Calculated properties

Formula	Space group	Case	Method	Result	experiment
HfRh2Ni	P4/mmm	-	SevenNet-l3i5 (machine-learned potential)	frequency of the lowest Γ-point optical mode (negative values denote imaginary frequencies) 105.7 cm⁻¹	-
Bi4 Cd1 Ga4 O1	R3m, #160	-	DFT (r2SCAN)	calculated density 7.156 g cm⁻³; average nearest-neighbor distance ⟨dNN⟩ 2.524 Å; cell length a 4.390 Å; unit-cell parameter c 51.85 Å; average distance from the O site to its first coordination shell 1.842 Å	-
AgCuCdSiTe4	I-4	-1% biaxial strain in the (110) plane	hybrid DFT (HSE06)	unit-cell parameter c 12.08 Å; calculated density 5.778 g cm⁻³; average nearest-neighbor distance ⟨dNN⟩ 2.606 Å; distance from tellurium to the closest atom in its first coordination shell 2.528 Å; longest Te–neighbour distance in the first coordination sphere 2.873 Å; strain along the (110) plane normal 0.852 %	-
Al2 In1 O6 Sc1	P-3m1, #164	-	DFT-PBEsol	formation energy -2.84 eV/atom	-
S1 Y2	P4/nmm, #129	-	SG4	density of electronic states g(E) within roughly 0.2 eV on either side of the Fermi level 0.837 states/eV per atom	-
ordered Mg0.5Hg0.5Se0.75Te0.25	P3m1, #156	-1% (0001) biaxial strain	hybrid DFT (HSE06)	calculated bandgap 0.84 eV	-
ordered SnSe0.6Te0.4	Immm, #71	-	PET-OMat-S (machine-learned potential)	frequency of the lowest Γ-point optical mode (negative values denote imaginary frequencies) -56.71 cm⁻¹	-
2H-WSe2	P63/mmc	+3% uniaxial strain along [11-20]	r2SCAN+D3(BJ)	atomic volume 20.9 Å3/atom	unstrained WSe2 (P63/mmc): volume = 20.15 Å³/atom (diffraction)
ordered Cd0.75Hg0.25S0.25Te0.75	P3m1, #156	-	DFT (r2SCAN)	cell length a 4.524 Å; unit-cell parameter c 14.77 Å; calculated density 6.042 g cm⁻³; average nearest-neighbor distance ⟨dNN⟩ 2.728 Å	-
ordered HfS0.5SeTe0.5	P3m1, #156	-	SCAN+rVV10	density of electronic states g(E) within roughly 0.2 eV on either side of the Fermi level 0.197 states/eV per atom	-
orthorhombic SrZrO3	Pnma, #62	+2.25% [010]/[100] shear strain	HISS	calculated bandgap 6.11 eV	-
La3 Lu2 S3 Se3 Y1	Cm, #8	-	PET-MAD-S 1.6 (machine-learned potential)	isotropic shear modulus μ (Hill approximation) 37.82 GPa; VRH Young's modulus 98.16 GPa; highest zone-center phonon frequency of the computed cell 271.6 cm⁻¹; LaYSeS–LaLuSeS mixing energy (R3m endmembers as reference) 0.703 meV atom⁻¹; Hill-averaged Poisson ratio 0.298; speed of sound (longitudinal, polycrystalline) 4.398 km/s	-